DFT results

## δ-O5V2
SevenNet-0 (machine-learned potential) results
cell volume per atom: 11 Å³ per atom
experiment: O5V2 (Pmmn): volume 12.91 Å³/atom (diffraction)